Computed values

DFT (LDA) predicts that ordered Ba0.5Sr0.5ZrO3 (P4/mmm, tetragonal) (+2.4% biaxial strain parallel to (001)) has a CBM effective mass of 0.49 m_e.

DFT (PBEsol) predicts that KAlMo2O8 (P-3m1, trigonal) has an average volume per atom of 15.7 Å^3/atom.

hybrid DFT (HSE06) gives a sheet of WSeTe (in-plane uniaxial ε = +2%, ⊥ shortest lattice translation) a calculated electronic band gap of 1.86 eV.

DFT (LDA) predicts that InAlO3 (R32, rhombohedral) (ε_[0001] = +2.25%, uniaxial) has a CBM effective mass of 0.27 m_e.

DFT (PBEsol) gives TaVN2 (P-6m2, hexagonal) (remark: doubtful) a density of states within about 0.2 eV of the Fermi energy of 0.089 states/eV per atom.

DFT (LDA) predicts that ScGa2PO7 (Cm) (-0.75% uniaxial strain along [010]) has a CBM effective mass of 0.47 m_e.

DFT (PBEsol) gives HfSiGe2 (P-4m2, tetragonal) a lowest zone-center optical phonon frequency (negative if imaginary) of -36.62 cm^-1.

PET-MAD-S 1.6 (machine-learned potential) gives AuSn4 (Ccce, orthorhombic) an average volume per atom of 25.6 Å^3/atom. In the lab, AuSn4 (Aea2) shows a volume of 24.84 Å³/atom (diffraction).

DFT (r2SCAN) gives zinc blende ZnTe (+3% biaxial strain parallel to (001)) a ΔE vs. the undeformed cell of 10.19 meV/atom and an average of the two in-plane principal stresses (tension taken as positive) of 1.832 GPa.

SevenNet-0 (machine-learned potential) gives ZnSiO3 (R32, rhombohedral) a VRH shear modulus G of 67.46 GPa, a VRH Young's modulus of 181.3 GPa, an elastic constant C11 of 306.1 GPa, an elastic constant C12 of 202.3 GPa, an elastic constant C13 of 92.10 GPa and an elastic constant C33 of 355.9 GPa.

DFT (PBE) predicts that PdFe5 (P-6m2, hexagonal) (remark: doubtful) has a net magnetic moment μ of 0.55 μB/atom.

LAK gives Sn2GeSiO6 (R3) a calculated electronic band gap of 2.10 eV.

DFT (PBE) gives Zn2SiO4 (I-42d, tetragonal) (ε_[001] = +1.2%, uniaxial) a ΔE vs. the undeformed cell of 0.472 meV/atom and a tension-positive uniaxial stress of 1.032 GPa.

GLLB-SC predicts that ordered Hg0.5Zn0.5S (Cm, monoclinic) (+0.8% biaxial strain parallel to (001)) has a CBM effective mass of 0.12 m_e.

DFT (PBEsol) predicts that GeSn2N4 (P21/m, monoclinic) (+2% uniaxial deformation along [001], cell otherwise fixed) has a ΔE vs. the undeformed cell of 3.454 meV/atom and a tension-positive uniaxial stress of 3.843 GPa.

SevenNet-l3i5 (machine-learned potential) gives HfCrN2 (P-3m1, trigonal) (remark: without LO-TO splitting) a top zone-centre optical mode of 376 cm^-1.